First-principles data

We ran the RPA on formation and cohesion (on r²SCAN's orbitals) on TaAlO4 (space group C2/m, no. 12) and found that its formation energy E_f at the RPA level is -3.19 eV per atom and its E_coh (RPA) is 6.70 eV per atom. We ran the RPA on formation and cohesion (on r²SCAN's orbitals) on Sc3Te2S2 (space group C2/m) and found that its formation energy E_f at the RPA level is -1.75 eV per atom and its E_coh (RPA) is 4.85 eV per atom. When Ga5Ni2La (space group Immm, no. 71) is calculated with the RPA on formation and cohesion (on r²SCAN's orbitals), the formation energy E_f at the RPA level is -0.55 eV per atom. When Hf3C2O (space group C2/m, no. 12) is calculated with the RPA on formation and cohesion (on r²SCAN's orbitals), the formation energy E_f at the RPA level is -1.64 eV per atom and the E_coh (RPA) is 7.59 eV per atom. Experiment gives MnAs (P63/mmc) a formation enthalpy of -57.7 kJ/mol, or -0.299 eV/atom (NiAs type, 298 K). When α-MnAs (space group P63/mmc) is calculated with the RPA on formation and cohesion (on r²SCAN's orbitals) (remark: from α-Mn and grey As), the formation energy E_f at the RPA level is -0.37 eV per atom. We ran the RPA on formation and cohesion (on r²SCAN's orbitals) on Pt2Te (space group P63/mmc) and found that its formation energy E_f at the RPA level is -0.15 eV per atom and its E_coh (RPA) is 4.61 eV per atom. We ran the RPA on formation and cohesion (on r²SCAN's orbitals) on Al3ScN4 (space group Cm, no. 8) and found that its formation energy E_f at the RPA level is -1.56 eV per atom and its E_coh (RPA) is 5.65 eV per atom. We ran the RPA on formation and cohesion (on r²SCAN's orbitals) on AlMo3V4 (space group Im-3m, no. 229) and found that its formation energy E_f at the RPA level is -0.16 eV per atom. Measurements on Nb2N (P-31m) find a formation enthalpy of -255.6 kJ/mol (298.15 K, combustion bomb calorimetry). We ran the RPA on formation and cohesion (on r²SCAN's orbitals) on beta-Nb2N and found that its formation energy E_f at the RPA level is -0.98 eV per atom and its E_coh (RPA) is 7.22 eV per atom. When Pd5Ge2 (space group C2/c, no. 15) is calculated with the RPA on formation and cohesion (on r²SCAN's orbitals), the formation energy E_f at the RPA level is -0.44 eV per atom and the E_coh (RPA) is 4.10 eV per atom. When Bi4GaIn3 (space group P-43m, no. 215) is calculated with the RPA on formation and cohesion (on r²SCAN's orbitals), the formation energy E_f at the RPA level is 0.08 eV per atom and the E_coh (RPA) is 2.45 eV per atom. When Pd8Fe (space group I4/mmm, no. 139) is calculated with the RPA on formation and cohesion (on r²SCAN's orbitals), the formation energy E_f at the RPA level is -0.14 eV per atom and the E_coh (RPA) is 3.78 eV per atom. When spinel ZnGa2O4 (space group Fd-3m) is calculated with the RPA on formation and cohesion (on r²SCAN's orbitals), the formation energy E_f at the RPA level is -2.08 eV per atom and the E_coh (RPA) is 4.42 eV per atom. When NbMg2N3 (space group C2/c, no. 15) is calculated with the RPA on formation and cohesion (on r²SCAN's orbitals), the formation energy E_f at the RPA level is -1.12 eV per atom and the E_coh (RPA) is 5.12 eV per atom. Measurements on NbC (Fm-3m) find a formation enthalpy of -134.9 kJ/mol, or -0.6991 eV/atom (298 K) and a cohesive energy of 8.145 eV per atom (NaCl-type). We ran the RPA on formation and cohesion (on r²SCAN's orbitals) on rock-salt NbC (space group Fm-3m, no. 225) and found that its formation energy E_f at the RPA level is -0.66 eV per atom and its E_coh (RPA) is 7.69 eV per atom. When GeTe2 (space group I-42d, no. 122) is calculated with the RPA on formation and cohesion (on r²SCAN's orbitals), the formation energy E_f at the RPA level is -0.02 eV per atom and the E_coh (RPA) is 2.79 eV per atom. In the lab, VNaO3 (monoclinic, C2/c) shows a formation enthalpy of -1147 kJ/mol (298 K). We ran the RPA on formation and cohesion (on r²SCAN's orbitals) on β-VNaO3 (space group Pnma, no. 62) and found that its formation energy E_f at the RPA level is -2.38 eV per atom. We ran the RPA on formation and cohesion (on r²SCAN's orbitals) on monoclinic Nb6C5 (space group C2/m) and found that its formation energy E_f at the RPA level is -0.72 eV per atom and its E_coh (RPA) is 7.74 eV per atom. We ran the RPA on formation and cohesion (on r²SCAN's orbitals) on GaSc4S3 (space group I4/mmm, no. 139) and found that its formation energy E_f at the RPA level is -1.68 eV per atom and its E_coh (RPA) is 5.01 eV per atom. When CoZrPa (space group Fddd, no. 70) is calculated with the RPA on formation and cohesion (on r²SCAN's orbitals) (remark: from hcp Zr and ferromagnetic hcp Co), the formation energy E_f at the RPA level is -0.29 eV per atom. When MoN2 (space group P-6m2, no. 187) is calculated with the RPA on formation and cohesion (on r²SCAN's orbitals), the formation energy E_f at the RPA level is -0.20 eV per atom and the E_coh (RPA) is 5.50 eV per atom. We ran the RPA on formation and cohesion (on r²SCAN's orbitals) on Sn3NaTe4 (space group Cmmm, no. 65) (remark: from white Sn) and found that its formation energy E_f at the RPA level is -0.43 eV per atom. We ran the RPA on formation and cohesion (on r²SCAN's orbitals) on Rh2BaB2 (space group I4/mmm, no. 139) and found that its formation energy E_f at the RPA level is -0.48 eV per atom and its E_coh (RPA) is 5.34 eV per atom. Experimentally, SnNi3 (MgCd3 type, P63/mmc) has a formation enthalpy of -24.6 kcal/mol (298 K). We ran the RPA on formation and cohesion (on r²SCAN's orbitals) on SnNi3 (space group Pmmn, no. 59) (remark: from white Sn) and found that its formation energy E_f at the RPA level is -0.20 eV per atom.